{"compound": "3R-MoS2", "space_group": "R3m", "system": "sheet, 2 layers", "experimental value": "MoS2 (2H monolayer, P63/mmc): ionisation energy 6.02 eV (monolayer, UPS)", "method": "PBE+rVV10L", "VBM depth below vacuum [eV]": 5.60}
{"compound": "ZnSrBaAs₂", "space_group": "P3m1, trigonal", "system": "(112̄0) facet, thickness t = 8.7 Å", "method": "DFT (PBEsol)", "E_surf [J m-2]": 0.38}
{"compound": "Nb₃Ta₃Co₂S₁₂", "space_group": "P321, trigonal", "method": "RPBE", "remark": "doubtful: it includes the strain energy of another functional's geometry", "mixing energy relative to CoTa₃S₆ and CoNb₃S₆ in the P6322 structure [meV/atom]": -0.495}
{"compound": "ZnBeS₂", "space_group": "R3m, rhombohedral", "system": "(112̄0) facet, thickness t = 5.4 Å", "method": "DFT (PBEsol)", "VBM depth below vacuum [eV]": 6.27}
{"compound": "GaIn₃Se₃S", "space_group": "P3m1, trigonal", "system": "point defect Hg_{Ga}, at a (0001) biaxial strain of -1.6% (ordered structure's axes), site fraction 1/4", "method": "PBE+D3(BJ)", "remark": "doubtful", "substitution energy E_sub [eV]": 1.24}
{"compound": "Ta2WCN2", "space_group": "Amm2", "system": "(010) surface, 4.6 Å film", "method": "DFT (PBE)", "E_surf [J m-2]": 3.24}
{"compound": "Ti₂ZrPb₃O₉", "space_group": "P4mm, tetragonal", "system": "point defect V_{Pb}⁰ (site 3 of 3), supercell of 30 atoms", "method": "DFT (PBE)", "average displacement of first-nearest-neighbor atoms away from the defect site [Å]": 0.075, "maximum host-atom displacement Δr_max [Å]": 0.118}
{"compound": "ordered Hf₀.₅Ti₀.₅Se₂", "space_group": "P3̄m1, trigonal", "system": "point defect Hᵢ⁰, 24-atom cell, chemical potentials of the pure elements", "method": "PBE+D3(BJ)", "E_f [eV]": 0.61}
{"compound": "manganese(II) oxide", "space_group": "R3̄m, rhombohedral", "system": "point defect Cl_{O}, 1 out of 14", "method": "PBEsol+U", "remark": "doubtful", "total spin moment per cell [Bohr magnetons]": 0.002, "maximum atom-resolved spin moment [Bohr magnetons]": 4.614}
{"compound": "scheelite-type lutetium orthovanadate", "space_group": "I4₁/a, tetragonal", "method": "AM05", "remark": "doubtful: it includes the strain energy of another functional's geometry", "E_form [eV atom⁻¹]": -3.03}
{"compound": "marcasite-type ruthenium diantimonide", "system": "(010) facet, thickness t = 10.0 Å", "method": "DFT (PBE)", "work function Φ [eV]": 4.58}
{"compound": "alpha-vanadium(V) oxide", "space_group": "Pmmn, orthorhombic", "system": "(010) facet, thickness t = 5.8 Å", "method": "r2SCAN meta-GGA", "VBM depth below vacuum [eV]": 6.92}